Computed values

With GFN1-xTB (tight binding), we obtain for GeSi2N4 [Pm] (at 15 gigapascals) a volume per atom of 10.7 A^3/atom.

Calculations on Cd2Sn2S3Te [Pmmm] with PBE yield a volume per atom of 24.7 A^3/atom.

With rev-vdW-DF2, we obtain for WMoS4 [P-6m2] a volume per atom of 17.9 A^3/atom.

With r2SCAN, we obtain for MgZnO2 [Cm] (-2.4% [010] uniaxial strain) a volume per atom of 11.7 A^3/atom.

With CHGNet 0.3.0+D3(BJ) (machine-learned potential), we obtain for Sr2PbSnO6 [C2/m] ((001) biaxial strain, ε = +1.5%) a volume per atom of 14.6 A^3/atom.

With PBE+U, we obtain for Cd4CrAlO7 [P63/mmc] a volume per atom of 13.9 A^3/atom.

With MACE-MPA-0 (machine-learned potential), we obtain for IrPt2NiSi4 [Pm] (+0.75% biaxial strain in the (100) plane) a volume per atom of 14.5 A^3/atom.

Experimentally, unstrained SnO2 (P42/mnm) has a volume of 11.92 Å³/atom (diffraction). With PBE, we obtain for rutile stannic oxide [P42/mnm] ((001) biaxial strain, ε = +2%) a volume per atom of 13.2 A^3/atom.

Calculations on CoNiO3 [R-3] ((0001) biaxial strain, ε = -1.5%) with CHGNet 0.3.0 (machine-learned potential) yield a volume per atom of 9.4 A^3/atom.

Calculations on SrTi2B2O7 [R32] (+3% [11-20] uniaxial strain) with PBEsol yield a volume per atom of 15.7 A^3/atom.

With MACE-MPA-0 (machine-learned potential), we obtain for Ni4SeTe3 [P-6m2] a volume per atom of 18.0 A^3/atom.

Calculations on Ca2MnSi2O7 [P-421m] with PBE+U yield a volume per atom of 13.7 A^3/atom.